Computed values

formula  symmetry  case  method  remark  result  experiment
Au₈GdSn₃Sr₂  Pnnm  -  PBE+U  -  mean atomic volume 23.6 Å^3/atom  -
Cd₅Te₆Zn  P31m  biaxial ε_∥ = -1%, (0001) plane  r²SCAN  -  mean atomic volume 33.6 Å^3/atom  -
O₅SbTa  I4mm  -  revPBE  -  theoretical energy gap 1.77 eV  -
wurtzite cadmium sulfide  -  biaxial ε_∥ = +0.8%, (0001) plane  GGA-PBE  -  out-of-plane strain normal to (0001) -0.696 %  -
AsBrHg₂  R3m  -  r2SCAN+rVV10  doubtful: it includes the strain energy of another functional's geometry  formation enthalpy -0.19 eV atom⁻¹  -
CaO₂Zn  P3m1  -  LAK  -  mean atomic volume 15.1 Å^3/atom  -
NbO₆Pb₂Sc  Pmm2  uniaxially strained by -0.8% along [010]  r²SCAN  -  mean atomic volume 13.9 Å^3/atom  -
BiSbSe₃  -  two-dimensional (2D) nanosheet, under an in-plane biaxial strain of -1%  r²SCAN  doubtful  ionization potential (IP) 5.78 eV  -
B3N2P  Cm  +1.2% uniaxial strain along [010]  GGA-PBEsol  -  m_e* 0.47 m_0  -
tantalum  Im3̄m  -  ADP (force field)  -  mean atomic volume 18.0 Å^3/atom  volume = 18.06 Å³/atom (diffraction)
HfO₉Pb₃Ti₂  Cmmm  -  GGA-PBEsol  -  formation enthalpy -2.47 eV atom⁻¹  -
BiMnO₆Sr₂  Fm3̄m  -  GGA-PBEsol  -  crystallographic density D_x 6.777 g cm⁻³; mean nearest-neighbor separation 2.113 Å; lattice parameter a 8.065 Å; average distance from the Mn site to its 6 nearest neighbors 1.898 Å  -
D019 V3Sn  P63/mmc  -  rSCAN  doubtful: it includes the strain energy of another functional's geometry  formation enthalpy -0.06 eV atom⁻¹  V3Sn (cubic, Pm-3n): formation enthalpy = -66.9 kJ/mol (298 K)
GeSi2O6  C222  +0.8% uniaxial strain along [001]  rigid-ion Morse (force field)  -  E_strain 0.260 meV atom⁻¹; σ (uniaxial, tension positive) 0.711 GPa  -
hcp Mg  P63/mmc  -  GGA-PBE  -  minimum optical phonon frequency ω_min at the Γ point (imaginary modes negative) 157.7 cm⁻¹  -
In₂O₅Pb₂  Ima2  -  PBE+D3  -  formation enthalpy -1.27 eV atom⁻¹  -
B₂CoPt  I4̄m2  same cell size and shape as FeCoB₂  GGA-PBE  -  theoretical energy gap 0.00 eV  -
ordered Zr₀.₅Ti₀.₅S₁.₅Se₀.₅  P3m1  +2% axial strain along [112̄0] at fixed cross-section  r2SCAN+D3(BJ)  -  E_strain 3.281 meV atom⁻¹; σ (uniaxial, tension positive) 2.612 GPa  -
InN₄Ti₃  Pm3̄m  -  PET-MAD-S 1.6 (machine-learned potential)  without LO-TO splitting  top zone-centre optical mode 614 cm⁻¹  -
HfZr3O8  P-4m2  -  vdW-DF  -  minimum optical phonon frequency ω_min at the Γ point (imaginary modes negative) -44.35 cm⁻¹  -
gallium selenide  -  two-dimensional (2D) nanosheet  GGA-PBEsol  -  formation enthalpy -0.55 eV atom⁻¹  -
Ti5MoC6  C2/m  -  r²SCAN  -  electronic density of states near the Fermi level (within about 0.4 eV) 0.272 states/eV per atom  -
AgAl  Pm  +3% biaxial strain in the (001) plane  PET-OMAD-S (machine-learned potential)  -  E_strain 10.46 meV atom⁻¹; average of the two in-plane principal stresses (tension taken as positive) 3.197 GPa  -
Ti2SiGe  P2/m  -3.6% uniaxial strain along [100]  r²SCAN  -  mean atomic volume 14.9 Å^3/atom  -
B1 rubidium bromide  -  -  PBEsol+D3  -  mean atomic volume 40.3 Å^3/atom  volume = 40.65 Å³/atom (diffraction)
AgAuNi₄Sn₂  P4/mmm  biaxial ε_∥ = -0.75%, (001) plane  MACE-MPA-0 (machine-learned potential)  -  E_strain 0.223 meV atom⁻¹; average of the two in-plane principal stresses (tension taken as positive) -0.316 GPa  -
KLaO2  R-3m  +1.2% biaxial strain in the (10-10) plane  HSE06@PBE  -  theoretical direct gap E_g,dir 5.335 eV  -
ordered LiTa₀.₅Nb₀.₅O₃  R3̄  biaxial ε_∥ = +1%, (0001) plane  GGA-PBEsol  -  mean atomic volume 10.7 Å^3/atom  -
ordered Ga₀.₇₅In₀.₁₂₅Al₀.₁₂₅N  P4̄2m  biaxial ε_∥ = -1%, (001) plane  GGA-PBEsol  -  lattice parameter a 4.499 Å; c-axis length 9.175 Å; crystallographic density D_x 6.011 g cm⁻³; mean nearest-neighbor separation 1.939 Å; shortest N–neighbor distance in the first coordination shell 1.890 Å; first-shell N bond distance (max.) 2.111 Å  -
spinel CdS₄Y₂  Fd3̄m  -  optB88-vdW  -  m_e* 0.22 m_0  -
cobalt monoboride  P6₃/mmc  -  LAK  -  mean atomic volume 8.2 Å^3/atom  CoB (Pnma): volume = 7.86 Å³/atom (diffraction)
CoAg  Cmmm  -  r²SCAN  doubtful: it includes the strain energy of another functional's geometry  formation enthalpy 0.44 eV atom⁻¹  -